First-principles data

1. AgCsF5 (space group C2/m): r2SCAN meta-GGA lowest zone-center optical phonon frequency (negative if imaginary) 53.05 cm⁻¹
2. scheelite ZrGeO4: DD-r2SCANH+SOC calculated minimum direct band gap 6.844 eV
3. Ta2O5 (space group Cmmm), +5.4% shear strain between [100] and [010]: HSE06+BSE first bright exciton energy E_X 4.039 eV, refractive index at λ = 589 nm from the Bethe–Salpeter equation 2.322; vs expt.: unstrained Ta2O5 (phase not stated): refractive index 2.27 (at 488 nm)
4. TlAgSe2 (space group R-3m): DFT (PBEsol) average volume per atom 22.5 Å^3/atom; vs expt.: TlAgSe2 (P-31m): volume 28.01 Å³/atom (diffraction)
5. ZnGeO3 (space group Amm2): CAM-B3LYP calculated minimum direct band gap 6.511 eV
6. Cd2Zn2SeTe3 (space group C2), lattice parameters set to Zn2Cd2STe3 values: DFT (PBEsol) lowest zone-center optical phonon frequency (negative if imaginary) 37.83 cm⁻¹
7. Nb6C2ON3 (space group Cm), +2.4% equibiaxial strain in (001): r2SCAN meta-GGA average volume per atom 12.1 Å^3/atom
8. Zr2Pt2GeSn (space group R3m): PET-MAD-S 1.6 (machine-learned potential) (remark: without LO-TO splitting) highest phonon wavenumber at q = 0 (without LO–TO splitting) 215 cm⁻¹
9. BeO (space group P4_2/mnm), -0.5% [001] uniaxial strain: r2SCAN meta-GGA unit-cell edge length a 4.617 angstrom, c 2.672 angstrom, calculated density 2.916 g/cm^3, ⟨d_NN⟩ 1.611 angstrom, shortest Be–X distance (X in the first shell) 1.611 angstrom, distance from beryllium to the furthest atom in its first coordination sphere 1.674 angstrom; vs expt.: unstrained BeO (beta, tetragonal, P42/mnm): density 2.69 g/cm³; unstrained BeO (β, P42/mnm): a = 4.75, c = 2.74 Å (high-temperature phase, prepared at 2100 C, X-ray diffraction)
10. NaBrCl2 (space group R-3m): WC hole effective mass (harmonic mean over directions) 1.552 m0
11. TaVZr2 (space group R-3m): r2SCAN meta-GGA (remark: not the ground state) E_f 0.17 eV atom⁻¹
12. Bi2Se5 (space group Fdd2): r2SCAN meta-GGA E_f -0.18 eV atom⁻¹
13. InCs4F5 (space group I4): r2SCAN meta-GGA lowest zone-center optical phonon frequency (negative if imaginary) -74.88 cm⁻¹, ⟨ε_∞⟩ 2.643, polarization-averaged long-wavelength refractive index 1.626, birefringence n_∥ − n_⊥ relative to the optic axis -0.011
14. Ge3P4 (space group P-43m): r2SCAN meta-GGA (remark: without LO-TO splitting) highest phonon wavenumber at q = 0 (without LO–TO splitting) 371 cm⁻¹
15. galena (PbS) (space group Fm-3m): DFT (PBEsol) (remark: without LO-TO splitting) highest phonon wavenumber at q = 0 (without LO–TO splitting) 72 cm⁻¹; vs expt.: highest zone-centre phonon 65.04 cm⁻¹ (300 K, zone-centre TO phonon)
16. ZnNi3 (space group Pm-3m): DFT (PBEsol) D(E) averaged from about 0.2 eV below to about 0.2 eV above E_F 1.045 states/eV per atom, ⟨v_F⟩ 2.453 10⁵ m/s, DOS spin polarization near E_F -40.17 %, highest spin magnetic moment among all atomic sites 0.435 Bohr magnetons
17. Ga3AgRh2 (space group P4/mmm): AM05 average volume per atom 14.4 Å^3/atom
18. cubic ZrBaO3, -2% [001] uniaxial strain: DFT-LDA calculated minimum direct band gap 3.215 eV; vs expt.: unstrained ZrBaO3 (cubic perovskite, Pm-3m): smallest direct gap 4.86 eV (UV-visible transmittance)
19. famatinite (Cu3SbS4), (100)-plane biaxial strain: +2.4%, cell clamped out of plane: HSE06 hybrid DFT (remark: doubtful) calculated band-gap energy 0.74 eV; vs expt.: unstrained Cu3SbS4 (famatinite, I-42m): band gap 0.74 eV (298 K)
20. YCuSi (space group P-62m): PET-OMat-S (machine-learned potential) (remark: without LO-TO splitting) highest phonon wavenumber at q = 0 (without LO–TO splitting) 330 cm⁻¹
21. Zn2Mg3Te5 (space group I-4m2): DFT (PBEsol) (remark: without LO-TO splitting) highest phonon wavenumber at q = 0 (without LO–TO splitting) 294 cm⁻¹
22. AlBN2 (space group R3m), +3% biaxial strain in the (0001) plane, other dimensions held: SOGGA11 E(ε) − E(0) 25.98 meV atom⁻¹, ⟨σ_∥⟩ (tension positive) 16.45 GPa
23. AgNa2Sb (space group Cmcm): DFT-LDA calculated band-gap energy 0.53 eV
24. Ag3Pt (space group Pm-3m), +1% [111] uniaxial strain: PET-OMAD-S (machine-learned potential) average volume per atom 16.1 Å^3/atom
25. In2Ga3As3Bi2 (space group R3m): r2SCAN meta-GGA average volume per atom 28.7 Å^3/atom
26. ScCaLiF6 (space group P3): HSE06 hybrid DFT (remark: without LO-TO splitting) highest phonon wavenumber at q = 0 (without LO–TO splitting) 463 cm⁻¹
27. RuZr2Si2 (space group Immm): DFT (PBEsol) D(E) averaged from about 0.2 eV below to about 0.2 eV above E_F 0.564 states/eV per atom, isotropic shear modulus μ (Hill approximation) 101.1 GPa, polycrystalline Young's modulus (Hill) 255.5 GPa, direction-averaged Drude plasma frequency 3.374 eV, direction-averaged ρλ 16.54 10⁻¹⁶ Ω m², Poisson's ratio (Voigt–Reuss–Hill average) 0.264
28. VW (space group Pm-3m), 1 + 1 superlattice: rev-vdW-DF2 D(E) averaged from about 0.4 eV below to about 0.4 eV above E_F 0.889 states/eV per atom, direction-averaged Drude plasma frequency 7.787 eV, direction-averaged ρλ 6.058 10⁻¹⁶ Ω m²
29. BiGaCdTe2Se2 (space group C2): SevenNet-l3i5 (machine-learned potential) isotropic shear modulus μ (Hill approximation) 8.06 GPa, polycrystalline Young's modulus (Hill) 21.84 GPa, ω_max(Γ) of the simulation cell 195.6 cm⁻¹, Poisson's ratio (Voigt–Reuss–Hill average) 0.354, longitudinal acoustic velocity (polycrystalline average) 2.354 km/s, aggregate shear-wave velocity V_S 1.118 km/s
30. Au2ZrSr (space group P4/mmm): DFT (PBEsol) lowest zone-center optical phonon frequency (negative if imaginary) 64.87 cm⁻¹
31. YAgSSe (space group R3m): HSE06 hybrid DFT lowest zone-center optical phonon frequency (negative if imaginary) 36.59 cm⁻¹
32. CuSiAsSe (space group R3m), lattice parameters set to CuSiAsS values: TPSS D(E) averaged from about 0.2 eV below to about 0.2 eV above E_F 0.102 states/eV per atom